We ran SevenNet-0 (machine-learned potential) on rock-salt KCl and found that its polycrystalline longitudinal sound velocity is 3.399 km/s, its transverse elastic wave velocity in the polycrystal is 1.864 km/s and its Debye temperature from elastic constants is 194.2 K. Measurements on KCl (Fm-3m) find a longitudinal speed of sound of 3.926 km/s (295 K, Voigt-Reuss-Hill average of measured elastic constants), a transverse speed of sound of 2.19 km/s (300 K, isotropic average from single-crystal constants) and a Debye temperature of 230 K (approximate).
We ran optB88-vdW on SrVBi2 in I4/mmm and found that its net magnetization is 0.73 μB/atom.
When TlGaS2 in P-6m2 is calculated with PBE+D4 (remark: doubtful: the gap is so narrow that the bands may be inverted), the conduction-band effective mass is 0.07 mₑ.
When LuSi2NbO8 in I-4m2 (+3% equibiaxial strain in (001), other strain components zero) is calculated with LDA, the strain energy Es is 26.62 meV per atom and the mean in-plane stress σ∥ (positive = tensile) is 12.29 GPa.